As measured, unstrained Li8PbO6 (R-3) has a volume of 9.24 Å³/atom (diffraction).
Q: What does DFT-PBEsol give for octalithium plumbate (Li8PbO6) (space group R-3, No. 148) ((11-20) in-plane biaxial strain of -1%)?
A: The volume is 9 Å³/atom.

Task: estimate the DFT-PBEsol result for tetragonal gamma-lithium aluminum oxide.
Answer: hole mass (harmonic mean over directions) 2.511 m_e

Task: estimate the HSE06@PBE result for Zr2PbBaO6 (space group Pmm2, No. 25) ((001) in-plane biaxial strain of +3%).
Answer: calculated band gap 4.6 eV

Task: estimate the r2SCAN+rVV10 result for ReWS4 (space group P-6m2, No. 187) (under an applied pressure of 1 GPa).
Answer: net moment 0.1 μB/atom

Task: estimate the DFT-PBE result for CrCs7As4 (space group Pmn2_1, No. 31).
Answer: energy of formation -0.3 eV/atom

Q: What does HSEsol give for vacancy-ordered double perovskite Rb2TiCl6 (space group Fm-3m)?
A: The calculated band gap is 3.5 eV.

Q: What does DFT-PBEsol give for SrCaFeTaO6 (space group F-43m)?
A: The density of states within about 0.2 eV of the Fermi level is 0.275 states/eV per atom, the spin polarisation near the Fermi level is 5.40 % and the largest spin moment on one atom is 3.721 μB.

Task: estimate the PET-OMat-S (machine-learned potential) result for Ga2NbSc (space group P4/mmm, No. 123).
Answer: shear modulus (Hill average) 59.04 GPa, Young's modulus (Hill average) 152.3 GPa, Poisson's ratio (Hill average) 0.290, longitudinal speed of sound in a polycrystal 5.516 km/s, transverse speed of sound in a polycrystal 3.001 km/s and elastic Debye temperature 383.4 K

Q: What does LAK give for MoW3GeSi7 (space group Cm, No. 8) (remark: doubtful: it includes the strain energy of another functional's geometry)?
A: The energy of formation is -0.2 eV/atom.

In the lab, Ni (Fm-3m) shows an ordered moment of 0.62 μB (for Ni, neutron scattering).
Task: estimate the DFT (LDA) result for Ni (space group Fm-3m) (spins alternating (111) planes).
Answer: largest spin moment on one atom 0.004 μB

Task: estimate the PET-MAD-S 1.6 (machine-learned potential) result for WHfLi2S6 (space group R3, No. 146).
Answer: lowest optical phonon at the zone centre (negative if imaginary) 70.65 cm⁻¹

Q: What does DFT-r2SCAN give for Mg8S4Se3Te (space group P3m1, No. 156)?
A: The mean electron mass is 0.26 m_e.

In experiments on unstrained TaScBa2O6 (Fm-3m), the band gap is 4.66 eV (powder, diffuse reflectance).
Task: estimate the B3LYP result for TaScBa2O6 (space group Pmm2, No. 25) (-3% [100] uniaxial strain).
Answer: calculated band gap 3.4 eV

Q: What does DFT (LDA) give for PZT 50/50 (Pb2ZrTiO6) (space group P4mm, No. 99)?
A: The volume is 13 Å³/atom.

Q: What does DFT (LDA) give for CuBiCl4 (space group C2/m) (remark: without LO-TO splitting)?
A: The top optical phonon is 242 cm-1.

Task: estimate the PBEsol+D3(BJ) result for aluminum nitride (AlN) (under uniaxial strain of +1% in the [0001] direction, other dimensions fixed).
Answer: hole mass (harmonic mean over directions) 0.644 m_e

In the lab, unstrained BiI3 (P-3) shows a volume of 41.94 Å³/atom (diffraction).
Q: What does PBE+D3(BJ) give for bismuth iodide (BiI3) (space group P-3, No. 147) ((0001) in-plane biaxial strain of +3.6%)?
A: The volume is 48 Å³/atom.

Task: estimate the DFT (LDA) result for Al3GaZn2O8 (space group Cm, No. 8) ((010) in-plane biaxial strain of -4.5%).
Answer: volume 9 Å³/atom

Q: What does DFT (LDA) give for SnMo3S8 (space group P-6m2, No. 187)?
A: The density of states within about 0.4 eV of the Fermi level is 0.085 states/eV per atom.

Q: What does HSE06@PBE give for HfCs2S3 (space group P2_1/m, No. 11) (-1.5% [001] uniaxial strain)?
A: The calculated smallest direct gap is 2.541 eV.

Q: What does HSE06@PBE give for SnGeSi2O8 (space group Pm, No. 6) ((001) in-plane biaxial strain of +1%)?
A: The calculated smallest direct gap is 4.078 eV.

Q: What does GFN1-xTB (tight binding) give for Ti3HfO8 (space group Cmmm, No. 65) (under uniaxial strain of +2% in the [100] direction, other dimensions fixed) (remark: doubtful)?
A: The mean electron mass is 3.87 m_e.

Task: estimate the DFT (LDA) result for Ge3Si (space group P3m1) (-0.75% biaxial strain in the (0001) plane).
Answer: volume 21 Å³/atom

Q: What does optB88-vdW give for NbWO4 (space group Cmmm, No. 65) (under an applied pressure of 4 GPa)?
A: The calculated band gap is 0.0 eV.